Nb6Ba3Si4O26 (P31m, No. 157), without spin polarization | DFT-r2SCAN | mean atomic volume 14.2 Å^3/atom [lab value: Nb6Ba3Si4O26 (P-62m): volume 14.04 Å³/atom (diffraction)]
ZnAl8 (I4/mmm) | DFT-r2SCAN | mean atomic volume 15.7 Å^3/atom